Calculated properties

[PET-OMAD-S (machine-learned potential)] BeCdGe2As4 in I-4: ΔE_f = -0.08 eV/atom
[DFT-r2SCAN] Nb2CuCS2 in P3m1, -1% (11-20) biaxial strain: wavenumber of the lowest-lying optical phonon at the Brillouin zone centre (negative if imaginary) = 96.25 cm⁻¹
[DFT-HSE06] CeSnO4 in P4/mmm, -3% (001) biaxial strain: lattice strain perpendicular to the (001) planes = 1.465 %
[PET-OMat-S (machine-learned potential)] ScCu2GaO4 in P-3m1 (remark: without LO-TO splitting): ω_max(Γ) = 718 cm⁻¹
[rVV10] 2H-MoTe2 (remark: doubtful): κ_L along the c axis at 300 K = 2.571 W/mK [observed: thermal conductivity = 2.5 W/(m K) (single crystal, along c, 300 K, TDTR)]
[CAM-B3LYP] BeAg2TiSe4 in I-4, at 2 GPa: wavenumber of the lowest-lying optical phonon at the Brillouin zone centre (negative if imaginary) = 37.98 cm⁻¹
[DFT-HSE06] CsCl-type FeSi, +2% (110) biaxial strain: wavenumber of the lowest-lying optical phonon at the Brillouin zone centre (negative if imaginary) = 260.7 cm⁻¹
[PET-MAD-S 1.6 (machine-learned potential)] NbWAu8 in Cmmm: V/N = 17.5 A^3/atom
[DFT-PBEsol] Rb2CsKAg4Se4 in C2/m (remark: doubtful: the gap is so narrow that the bands may be crossed or inverted): theoretical energy band gap = 0.09 eV
[DFT-r2SCAN] LaAuZn2Sn in I4mm, constrained to the SrAuZn2Sn lattice: average DOS within approximately ±0.2 eV of the Fermi level = 0.395 states/eV per atom, free-carrier plasma energy averaged over all directions = 4.878 eV, free-carrier plasma energy in the ab plane = 4.902 eV, ω_p ∥ c = 4.828 eV, product of resistivity and electron mean free path, averaged over directions = 15.48 10⁻¹⁶ Ω m², resistivity–mean free path product in the basal plane = 14.58 10⁻¹⁶ Ω m²
[DFT-r2SCAN] TaSi in I4_1md: average DOS within approximately ±0.2 eV of the Fermi level = 0.785 states/eV per atom, mean Fermi velocity ⟨v_F⟩ = 2.480 10⁵ m/s
[SevenNet-l3i5 (machine-learned potential)] Lu2OSeF2 in R-3m: ΔE_f = -3.37 eV/atom
[HSE06+D3(BJ)] ZrSn2S6 in R-3 (remark: without LO-TO splitting): ω_max(Γ) = 350 cm⁻¹
[DFT-HSE06] Rb2SrSnTe4 in I-42m: ΔE_f = -1.06 eV/atom
[HISS+SOC] Cd3Hg2S4Te in Imm2: theoretical direct gap E_g,dir = 0.923 eV
[DFT (LDA)] BeCdHgS3 in P3m1: ΔE_f = -0.60 eV/atom
[DFT-r2SCAN] ScY3Ag2 in P4/mmm: basal-plane ρ_e-ph at 300 K = 41.47 μΩ cm, phonon-limited resistivity along the c axis at 300 K = 154.6 μΩ cm, electron-phonon coupling constant λ = 0.449, mean free path l_e of conduction electrons at 300 K = 3.357 nm
[DFT-r2SCAN] GaAl6Sb3As4 in C2/m: length of lattice vector a = 12.83 Å, unit-cell edge length b = 3.793 Å, length of lattice vector c = 11.87 Å, ρ = 5.161 g cm⁻³, average nearest-neighbour interatomic distance = 2.633 Å, β (conventional cell) = 93.03 degrees
[DFT-PBEsol] CaCd2Zn2S5 in R3m: V/N = 23.3 A^3/atom
[DFT-r2SCAN] KHg2BSe2S2 in Pmn2_1: ΔE_f = -0.49 eV/atom
[DFT-PBEsol] CaZnSbH in R-3m: average electron effective mass = 0.53 m₀
[DFT-HSE06] NaTl3Br4 in Cmmm, +3% uniaxial strain parallel to [010]: theoretical direct gap E_g,dir = 2.837 eV
[PBEsol+DMFT] Ni6AgSb in P-6m2: largest persistent d-electron local moment in the paramagnet = 0.233 μB, instantaneous d-shell moment (maximum over sites) = 1.000 μB, m*/m_band = 1.981
[DFT-r2SCAN] AuAg in R-3m: intrinsic resistivity at 300 K = 2.7 μΩ cm